Computed values

[DFT (PBE)] Mg4PI5 [P-62m] (remark: without LO-TO splitting): ω_max(Γ) = 374 cm⁻¹
[Stillinger-Weber (force field)] ordered CdS0.5Se0.5 [P-4m2, No. 115] (remark: without LO-TO splitting): ω_max(Γ) = 368 cm⁻¹
[DFT (PBEsol)] wurtzite SiC, +2% biaxial strain in the (0001) plane (remark: without LO-TO splitting): ω_max(Γ) = 810 cm⁻¹ [lab value: unstrained SiC (3C (zinc blende), F-43m): highest zone-centre phonon = 797.5 cm⁻¹ (292 K, FTIR reflectance)]
[DFT (PBE)] ordered HgSe0.5S0.5 [P-4m2, No. 115], -3.6% biaxial strain in the (100) plane (remark: without LO-TO splitting): ω_max(Γ) = 223 cm⁻¹
[MACE-MPA-0 (machine-learned potential)] NbZrSn2O6 [R3m, No. 160] (remark: without LO-TO splitting): ω_max(Γ) = 628 cm⁻¹
[MACE-MPA-0 (machine-learned potential)] TiLuSi [P4/nmm, No. 129] (remark: without LO-TO splitting): ω_max(Γ) = 296 cm⁻¹
[DFT (PBEsol)] CuPt-ordered In0.5Ga0.5P [R3m, No. 160], -1.5% biaxial strain in the (0001) plane (remark: without LO-TO splitting): ω_max(Γ) = 358 cm⁻¹ [lab value: unstrained In0.5Ga0.5P (alloy, F-43m): highest zone-centre phonon = 372 cm⁻¹ (infrared transmission)]
[PET-OMat-S (machine-learned potential)] ordered In0.5Ga0.5N [P3m1, No. 156] (remark: without LO-TO splitting): ω_max(Γ) = 621 cm⁻¹